Computed values

- HfRh2Zn (space group P4/mmm): PBEsol volume 14.8 Å³ per atom
- Cr3Si-type V3Pt: MACE-MPA-0 (machine-learned potential) volume 13.9 Å³ per atom; vs expt.: volume = 13.95 Å³/atom (diffraction)